[DFT-LDA] TiBr3 in R-3, sheet, 2 layers: net magnetic moment μ = 0.2 μ_B/atom
[DFT-LDA] orthorhombic Ag2PdSn(100) slab in Pmmn, no. 59, 9.3 Å thick layer: ⟨d_NN⟩ = 2.736 Å, separation of the film's two opposite outermost atomic planes = 7.240 Å, smallest interatomic separation = 2.633 Å
[DFT (r2SCAN)] orthorhombic In2AlPAs2(010) slab in Imm2, no. 44, 18.7 Å thick layer: γ_surf = 0.6 J/m^2
[DFT (PBEsol)] LiInS2, (11-20) slab, thickness ≈ 8 Å, indices referred to the ordered cell: a-axis length = 6.508 Å, cell length b = 7.006 Å, ⟨d_NN⟩ = 2.447 Å, out-of-plane distance between the outermost atoms = 6.420 Å
[DFT (PBEsol)] O3-NaCoO2 in R-3m, no. 166, neutral Co vacancy (VCo), 28 atoms per supercell: average nearest-neighbor outward relaxation at the defect site = 0.214 Å, greatest distance moved by any host atom = 0.228 Å
[DFT (PBE)] VC, (001) slab, ≈8 Å thick, V → Zr substitution at the outermost V sites: electron work function = 4.3 eV
[r2SCAN+rVV10] CdH2O2 in P-3m1, neutral O vacancy, 30-atom cell: average nearest-neighbor outward relaxation at the defect site = -1.169 Å, greatest distance moved by any host atom = 1.169 Å
[DFT (PBEsol)] InGa3AlP5 in R3m, neutral P vacancy (site 3 of 5), 40-atom cell (remark: doubtful: the moment doesn't fit the electron count, so bands are partly filled on this k-mesh): net spin magnetization integrated over the cell = 0.864 Bohr magnetons, maximum local spin moment = 0.048 Bohr magnetons
[PET-OMat-S (machine-learned potential)] Cs2NaBr3 in P-3m1, (11-20) surface, 9.5 Å film: γ_surf = 0.1 J/m^2
[r2SCAN+D3(BJ)] alpha-SnO in P4/nmm, no. 129, 2D sheet, 2-layer slab: electron affinity χ = 3.5 eV; vs experiment: SnO (P4/nmm): electron affinity = 3.8 eV (printed film about 4 nm thick, UPS)
[optB86b-vdW] orthorhombic ordered Ta0.6Nb0.4N in Amm2, no. 38, S substitutional on N (SN) (site 2 of 5), 20% S substitution: electronic DOS in a window of about ±0.4 eV centered on the Fermi energy = 0.237 states/eV per atom
[DFT (PBE)] HfTiSi2 in P21/m, V substituting for Hf, 1 in 8: a-axis length = 5.119 Å, cell length b = 3.699 Å, lattice parameter c = 6.708 Å, mean distance between the dopant and its 7 nearest neighbours = 2.631 Å, ΔV_atom/V_atom = -1.528 %
[DFT (PBEsol)] monoclinic ordered Ge0.5Si0.5O2(010) slab in P21/c, no. 14, 8.7 Å thick layer: VBM depth below vacuum = 8.3 eV
[MS2] trigonal Li2HfF6 in P-31m, no. 162, neutral interstitial Hf (Hf_{i}), 27-atom supercell, elemental reference states (remark: doubtful: it includes the strain energy of another functional's geometry): E_f = 4.9 eV
[DFT (r2SCAN)] orthorhombic HfZr2N3(010) slab in Pmmn, no. 59, 6.9 Å thick layer (remark: doubtful: it includes the strain energy of another functional's geometry): γ_surf = 1.6 J/m^2
[DFT (PBEsol)] orthorhombic CoNiCuAl3 in Amm2, no. 38: calculated bandgap = 0.0 eV
[DFT (PBEsol)] CdCl2, neutral Cl vacancy in a sheet, 36-atom cell: net spin magnetization integrated over the cell = 1 Bohr magnetons, maximum local spin moment = 0.064 Bohr magnetons
[rVV10] Sb6SSe4Te4 in Cm, sheet, 2 layers: calculated bandgap = 0.4 eV
[r2SCAN+D4] monoclinic Bi3SbS2Te4 in Cm, no. 8, 2D sheet, 1-layer (remark: doubtful: it includes the strain energy of another functional's geometry): heat of formation = -0.2 eV/atom
[DFT (PBE)] tetragonal SiO2 in I41/amd, no. 141: V/N = 9 A^3/atom; vs experiment: SiO2 (P3221): volume = 12.54 Å³/atom (diffraction)
[DFT (PBE)] monoclinic PdNiSi2(110) slab in P21/m, no. 11, 8.6 Å thick layer: electron work function = 4.6 eV
[PBE+SOC] Ga2AlN2As in P3m1: electronic DOS in a window of about ±0.4 eV centered on the Fermi energy = 0.169 states/eV per atom
[HSE06@PBE] ilmenite-type LiNbO3(11-20) slab, 5.2 Å thick layer: electron affinity χ = 2.6 eV; vs experiment: LiNbO3 (R3c): electron affinity = 1.5 eV
[RPBE] GaAlBi2 in P3m1, (11-20) surface, 4.5 Å film (remark: doubtful: it includes the strain energy of another functional's geometry): γ_surf = 0.2 J/m^2
[DFT (PBEsol)] HfZrO4 in Pban, Ta substituting for Zr, 1 in 4 (remark: doubtful): maximum local spin moment = 0.622 Bohr magnetons
[MACE-MPA-0 (machine-learned potential)] cubic Ta(111) slab in Im-3m, no. 229, 6.7 Å thick layer: γ_surf = 2.7 J/m^2; vs experiment: Ta (bcc, Im-3m): mean surface energy = 2.8 J/m²
[PET-MAD-S 1.6 (machine-learned potential)] rhombohedral InGaNSb in R3m, no. 160: elastic stiffness constant C44 = 20.44 GPa
[DFT (PBE)] Ti2Sn2S4Te3Se, sheet: electronic DOS in a window of about ±0.4 eV centered on the Fermi energy = 0.372 states/eV per atom, enthalpy of mixing from the two-dimensional end members TiSnS2Se2 and TiSnS2Te2 of the same structure type = 1.048 meV atom⁻¹
[DFT (PBE)] Ge5SnN8 in Pm, neutral N vacancy (site 4 of 8), 28-atom cell (remark: doubtful): net spin magnetization integrated over the cell = 0.138 Bohr magnetons, maximum local spin moment = 0.009 Bohr magnetons
[PW91] TaPbSe2 in P-6m2: electronic DOS in a window of about ±0.2 eV centered on the Fermi energy = 0.406 states/eV per atom, Fermi-surface average of v_F = 5.205 10⁵ m/s
[PET-OMAD-S (machine-learned potential)] monoclinic PbGeSi6C6Sn2 in Pm, no. 6: arithmetic mean of the Voigt and Reuss shear moduli = 46.65 GPa, Young's modulus E in the Hill approximation = 120.7 GPa, max. Γ phonon freq. (computed cell) = 867.0 cm-1, Poisson's ratio from the Hill-averaged bulk and shear moduli = 0.294, aggregate compressional wave velocity V_P = 5.493 km/s, polycrystalline transverse sound velocity = 2.969 km/s
[DFT (PBE)] iron pyrite (FeS2), (001) slab, 10.7 Å thick layer (remark: doubtful): VBM depth below vacuum = 4.6 eV